Simulation summary

SrNbNO2 in I4/mcm | DFT-PBEsol | cell volume per atom 12.8 Å^3/atom
La2Si2O7 in C2/m, external pressure of 10 GPa | DFT (r2SCAN) | cell volume per atom 13.3 Å^3/atom; vs experiment: La2Si2O7 (P-1) at ambient pressure: volume 13.17 Å³/atom (diffraction)
Ag2ZnSiSSe3 in Cm, biaxial ε∥ = -1.2%, (001) plane | GW (G0W0 from r²SCAN) | calculated minimum direct energy gap 2.005 eV
SnSi4C3Ge2 in Imm2, biaxial ε∥ = +1%, (100) plane | r²SCAN+rVV10 | lattice constant a 3.105 Å | lattice constant b 3.258 Å | c 32.11 Å | D_calc 4.216 g/cm³ | avg. NN distance rNN 2.031 Å | minimum distance from Si to its nearest neighbors 1.804 Å
Nb5Mo4 in P-3m1 | DFT-PBEsol | min. optical phonon freq. at Γ (imag. as negative) 128.5 cm-1
CsNbO3 in P4mm | WC (remark: without LO-TO splitting) | highest-frequency Γ mode without LO–TO splitting 838 cm-1
Hf3Mo2Se9Te in P3m1 | hybrid DFT (HSE06) (remark: doubtful: it includes the strain energy of another functional's geometry) | enthalpy of formation -0.98 eV per atom
full-Heusler FeCo2In | WC (remark: doubtful: it includes the strain energy of another functional's geometry) | enthalpy of formation 0.08 eV per atom
AgZnTe2 in I-42d, +3% uniaxial strain along [110] | PET-OMat-S (machine-learned potential) | cell volume per atom 30.7 Å^3/atom
VF3 in Pm-3m, spins parallel | DFT (LDA) | magnetic moment per atom 0.50 μ_B/atom
CsAuMnTe2 in Cmme, spin-parallel state | DFT (LDA) | cell volume per atom 29.9 Å^3/atom
Sr4ZnCdGe4O2S12 in P-4 | MACE-MPA-0 (machine-learned potential) | bulk modulus B0 40 GPa
Hf7Si in I4/mmm | MACE-MPA-0 (machine-learned potential) (remark: without LO-TO splitting) | highest-frequency Γ mode without LO–TO splitting 159 cm-1
Ga3AlPBi3 in Pmm2 | DFT (LDA) | density of states N(E) averaged over approximately EF ± 0.2 eV 0.085 states/eV per atom
Rb2PbSe2 in Ibam | LAK (remark: doubtful: it includes the strain energy of another functional's geometry) | enthalpy of formation -1.03 eV per atom
Ca4Cu8GaGeAs6 in I-42m | PET-OMAD-S (machine-learned potential) | cell volume per atom 17.0 Å^3/atom